DFT results

formula  space group  system  theory  remark  result  observed
orthorhombic Ga2TeSe  Ima2  ε_biax = +3% in the (001) plane  evGW0@r2SCAN  -  computed smallest direct gap 0.833 eV  GaTe0.5Se0.5 (alloy, monoclinic, C2/m): band gap 1.8 eV (nanostructure, photoluminescence)
orthorhombic La4Ir3Ge  Pmm2  -  MACE-MPA-0 (machine-learned potential)  -  ΔEf -0.75 eV per atom  -
rhombohedral La2PbI2  R-3m  -  rev-vdW-DF2  -  incompressibility 21 GPa  -
monoclinic BaSr3Y2O6  C2  -  r²SCAN  doubtful: it includes the strain energy of another functional's geometry  ΔEf -2.97 eV per atom  -
monoclinic SnSi3O8  C2  ε_biax = +1.5% in the (001) plane  r²SCAN  -  volume 15.6 Å^3/atom  -
rhombohedral Pt2CuAl4  R-3m  -  MACE-MPA-0 (machine-learned potential)  -  volume 15.3 Å^3/atom  -
HfWNbC3  P3m1  -  r²SCAN  -  D(E) averaged from about 0.2 eV below to about 0.2 eV above EF 0.339 states/eV per atom  -
Pd4AuIn  C2/m  -  GGA-PBEsol  -  D(E) averaged from about 0.2 eV below to about 0.2 eV above EF 0.484 states/eV per atom; GH 51.65 GPa; isotropic Young's modulus in the Voigt–Reuss–Hill (VRH) scheme 141.3 GPa; ν (Hill average) 0.368; longitudinal wave speed cL in a polycrystal 4.359 km s⁻¹; polycrystalline shear wave velocity 1.990 km s⁻¹  -
beta-SnS  Cmcm  ε_biax = +1% in the (010) plane  HSE  -  computed smallest direct gap 1.236 eV; direction-averaged hole mass mh (harmonic mean) 0.143 m₀  unstrained SnS (orthorhombic, Pnma): smallest direct gap 1.3 eV, hole mass 0.95 m_e (density-of-states)
tetragonal Ba2CdO3  I4/mmm  -  GGA-PBEsol  -  Debye temperature ΘD from the average sound velocity 269.1 K  -
monoclinic Au2Nb2SeS5  Cm  -  r²SCAN  -  ΔEf -0.71 eV per atom  -
trigonal Ba2CdS3  P-3m1  -  GGA-PBEsol  -  volume 27.1 Å^3/atom  Ba2CdS3 (Pnma): volume 27.77 Å³/atom (diffraction)
trigonal CsScMnBr6  P312  -  GGA-PBEsol  doubtful  electron effective mass 5.05 m₀  -
orthorhombic Li2HgSnS2Se2  Fmm2  -  LDA  -  electron effective mass 0.15 m₀  -
trigonal Pb2CdBeTe4  P3m1  -  r²SCAN  -  ΔEf -0.31 eV per atom  -
orthorhombic Ca3FeN3  Cmcm  -  LDA  -  magnetic moment 0.28 μB/atom  -
TiSn2NbSe8  P3m1  -1% biaxial strain in the (0001) plane  r2SCAN+D3(BJ)  -  out-of-plane strain ε⊥ for the (0001) orientation 0.601 %  -
La2Ir5PtCd  Cm  -  GGA-PBEsol  -  volume 19.0 Å^3/atom  -
Mg4STe3  R3m  -  MACE-MPA-0 (machine-learned potential)  without LO-TO splitting  top zone-centre optical mode 343 cm⁻¹  -
tetragonal FePd2Ag  P4/mmm  -  N12  -  D(E) averaged from about 0.2 eV below to about 0.2 eV above EF 0.738 states/eV per atom; ⟨vF⟩ 4.177 10⁵ m/s; spin polarisation of the electronic states near the Fermi level -65.00 %; largest atomic spin magnetic moment 2.871 μB; E_MAE (easy axis > 0) -0.065 meV atom⁻¹; K_MCA (> 0 for an easy axis) -0.713 MJ/m³  -
orthorhombic NbWMo  Cmme  under 16 GPa  GGA-PBEsol  -  D(E) averaged from about 0.2 eV below to about 0.2 eV above EF 0.481 states/eV per atom; enthalpy difference with respect to the C2/m structure 10.88 meV atom⁻¹  -
cubic Au3Sn  Fm-3m  -  OFR2  -  volume 18.9 Å^3/atom  -
monoclinic K2CP2  C2/m  -  r²SCAN  -  volume 29.1 Å^3/atom  -
tetragonal V7Cu  I4/mmm  -  PET-OMat-S (machine-learned potential)  without LO-TO splitting  top zone-centre optical mode 271 cm⁻¹  -